* tetragonal BiOS (space group I4/mmm): HSE06 calculated minimum direct energy gap 1.75 eV, calculated E_gap with SO coupling 0.95 eV
* monoclinic CdSnSbP (space group Cc): HSE06 calculated minimum direct energy gap 0.58 eV
* orthorhombic NaZnF3 (space group Pnma), (010) face: HSE06, as a correction to r2SCAN+rVV10 (remark: from the mean of two faces 0.9 eV apart; about 0.6 eV more on a face of like energy) HSE06-calculated ionization energy (IE) 8.31 eV, HSE06 electron affinity 1.86 eV
* tetragonal AgCuIn2S4 (space group I-4): r²SCAN net spin moment 0.0 Bohr magnetons per atom
* orthorhombic ZrSeCl (space group Pmmn), anion: Se: r2SCAN+rVV10 ΔE_hydrolysis (to H2Se) -0.56 eV per H₂O
* tetragonal W2AlSi3 (space group P4mm), (001) face: r²SCAN E_surf 2.2 J/m2
* Ir3Se8 (space group R-3): r²SCAN net spin moment 0.0 Bohr magnetons per atom
* Mg6Cu2In (space group Immm), (110) surface: r²SCAN E_surf 0.8 J/m2
* orthorhombic CdZn2O3 (space group Cmc21): r2SCAN+rVV10 bulk elastic modulus 139 GPa
* CaLa2PtO6 (space group P21/c), (011) surface: r2SCAN+rVV10 E_surf 1.6 J/m2
* defect chalcopyrite CdIn2Te4 (space group I-4): r2SCAN+rVV10 average volume per atom 35 Å3/atom; vs lab value: volume 34.10 Å³/atom (diffraction)
* tetragonal Be7Cd8SnSi16As32 (space group I-4), (100) face: r²SCAN E_surf 0.8 J/m2
* orthorhombic In3AsO7 (space group C2221): r²SCAN r2SCAN high-frequency relative permittivity 4.41
* L12 NiPt3: r²SCAN average volume per atom 14 Å3/atom
* tetragonal ordered Cs0.25Na0.75Li3GeO4 (space group I4/m): r²SCAN bulk elastic modulus 72 GPa
* triclinic Ga14AlVO24 (space group P1): r²SCAN theoretical density 5.71 g cm⁻³, energy above the convex hull of competing phases 4 meV/atom, cohesive energy 5.10 eV per atom
* rhombohedral CuNi7S16 (space group R-3): r²SCAN bulk elastic modulus 92 GPa
* orthorhombic Li3Ca2 (space group Fdd2): RPBE energy of nitrogen adsorption with the revised Perdew–Burke–Ernzerhof (RPBE) functional -1.64 eV
* hexagonal Ba3Pt2Sb3 (space group P-62m): r²SCAN formation energy per atom -1.1 eV per atom
* La3BiS6 (space group R-3): r²SCAN bulk elastic modulus 60 GPa
* FeGeO3 clinopyroxene (space group C2/c): r2SCAN+U modulus of rigidity (G) 53 GPa, modulus of elasticity in tension 139 GPa
* tetragonal AgAlTe2 (space group I-42d): HSE06 calculated E_g 2.1 eV; vs lab value: band gap 2.27 eV (chalcopyrite, 300 K)
* rhombohedral Y4N3 (space group R-3m): r²SCAN (remark: the magnetic order is undecided) net spin moment 0.0 Bohr magnetons per atom
* Zr2NiAs2 (space group P63/mmc): r2SCAN+rVV10 modulus of rigidity (G) 76 GPa, modulus of elasticity in tension 195 GPa
* AgHg2GaS4 (space group I-42m), interstitial H: the study of a defect (r2SCAN, against HSE06's band edges) E_f(defect) at E_F = (E_V + E_C)/2 for the most favorable chemical potentials 0.63 eV
* trigonal Fe5Si (space group P-3m1): r2SCAN+rVV10 theoretical density 7.48 g cm⁻³, energy above the convex hull of competing phases 0 meV/atom, cohesive energy 5.07 eV per atom, D(E_F) 0.64 per eV per atom
* Tb16FeP15 (space group Im-3m): GGA-PBEsol (remark: 4f moments left out; the magnetic order is undecided) maximum local moment m_max 2.55 μ_B, μ_0M 0.00 T, absolute spin polarisation at the Fermi level 0.00 %
* monoclinic Nb3N2 (space group C2/m), neutral vacancy on the nitrogen sublattice: r²SCAN M_tot(with vacancy) − M_tot(pristine) 0.00 μ_B
* NdTeSe2 (space group Cmcm): optB86b-vdW sliding energy barrier 3.16 meV/Å^2, interlayer sliding barrier (at the harder gap if there are two) 3.16 meV/Å^2
* monoclinic Pd2GaSb (space group P21/c): r²SCAN net spin moment 0.0 Bohr magnetons per atom
* Cd8InAl7Sb8Te8 (space group P1), (13-4) surface: r²SCAN E_surf 0.4 J/m2
* cubic Sr6SnO8 (space group Fm-3m): evGW0 from r2SCAN evGW0 direct band gap 4.95 eV